[r2SCAN+D4] MgS (space group #216): average volume per atom = 22 Å3/atom [experimental value: MgS (Fm-3m): volume 17.61 Å³/atom (diffraction)]
[vdW-DF2] C14 ScFe2 (space group P63/mmc): enthalpy of formation = -0.3 eV/atom